Computed values

- Si: the Si(001) surface with 1 B and 4 Cl added, structure acdfeb: PBEsol energy relative to the starting structure 0.04 eV
- LaSi2P2N7 (space group Pmn21): r2SCAN meta-GGA density 4.26 g cm⁻³, E_hull (compound itself excluded from the hull) -10 meV/atom, cohesion energy 5.65 eV atom⁻¹
- Ce2CoGe (space group Pmmn): r2SCAN meta-GGA V/N 23 Å³/atom
- Pr3Cu4Ge4 (space group Immm): r2SCAN meta-GGA V/N 19 Å³/atom
- BCT-zinc oxide: HSE06 hybrid DFT theoretical direct band gap 2.53 eV [experimental value: ZnO (P63mc): band gap = 3.4 eV (298 K)]
- Sm4N2Se3 (space group C2/m): the Hubbard-I limit (on PBEsol, with multiplets scaled to measurement) valency of the f-element ion within the Hubbard-I approximation 3, Hubbard-I excitation energy for fⁿ → fⁿ⁺¹ + valence-band hole 2.9 eV
- MoTeO6 (space group R-3), neutral point defect V_O, O-rich limit: r2SCAN meta-GGA ΔE_f 1.4 eV
- Na4GeO4 (sodium orthogermanate) (space group P-1): HSE06 hybrid DFT theoretical direct band gap 4.75 eV
- YOs2RhB2 (space group Cmmm), (010) facet: r2SCAN meta-GGA surface energy σ 2.3 J m⁻²
- Mg2Pt (space group Pnma): r2SCAN meta-GGA density 7.48 g cm⁻³, E_hull (compound itself excluded from the hull) 26 meV/atom, cohesion energy 3.75 eV atom⁻¹, DOS at the Fermi level 0.31 per eV per atom
- Bi2ZrO4Cl2 (space group I4/mmm), (001) facet: band alignment in G0W0 (on r2SCAN's bands) ionization energy (G0W0) 8.18 eV, E_vac − E_CBM (G0W0, most stable face) 4.37 eV
- LaHfTa5Mo3 (space group Cmcm): r2SCAN meta-GGA V/N 19 Å³/atom
- BaSiH2 (space group Pnma): r2SCAN+rVV10 theoretical band gap E_g 0.0 eV
- La3Ni2Cu2Zn4 (space group Immm): DFT (PBEsol) E_form -0.3 eV atom⁻¹
- Zr3Al (space group Pm-3m): r2SCAN+rVV10 E_form -0.3 eV atom⁻¹
- CsBaRh4Ge4 (space group P4/nmm), (001) surface, another cut: r2SCAN meta-GGA surface energy σ 0.5 J m⁻²
- Er3Pt2 (space group I4/mcm), (100) surface: r2SCAN meta-GGA surface energy σ 1.3 J m⁻²
- HfO2: polar orthorhombic HfO2 with 1 C and 1 La added, and 1 Hf and 2 O removed, in charge state +1, structure 758e4f: PBEsol energy relative to the starting structure -0.71 eV
- Th2Cu2In (space group P4/mbm): r2SCAN meta-GGA E_form -0.3 eV atom⁻¹
- Y5Pd2Bi (space group I4/mcm): r2SCAN meta-GGA net spin moment 0.0 Bohr magnetons per atom
- Pt overlayer on Ru(0001) at a temperature of 300 °C and a pressure of 100 Pa: PBE (remark: counted from water less hydrogen) energy of adsorbed oxygen 1.87 eV
- Ca4Cu3P3 (space group R3m): r2SCAN meta-GGA V/N 21 Å³/atom
- NaSrBi2O6 (space group Pmc21): DFT (PBEsol) density 7.24 g cm⁻³, DOS at the Fermi level 0.14 per eV per atom
- GdCu2Si2 (space group I4/mmm): r2SCAN meta-GGA maximum local moment m_max 7.08 μB, magnetization 0.00 T, absolute DOS spin polarization at E_F 0.0 %, magnetic energy difference ΔE = E_other − E_FM (lowest-energy other order) -6 meV per magnetic atom [experimental value: ordered moment = 7.2 μB (for Gd, give or take 0.4, at 2 K)]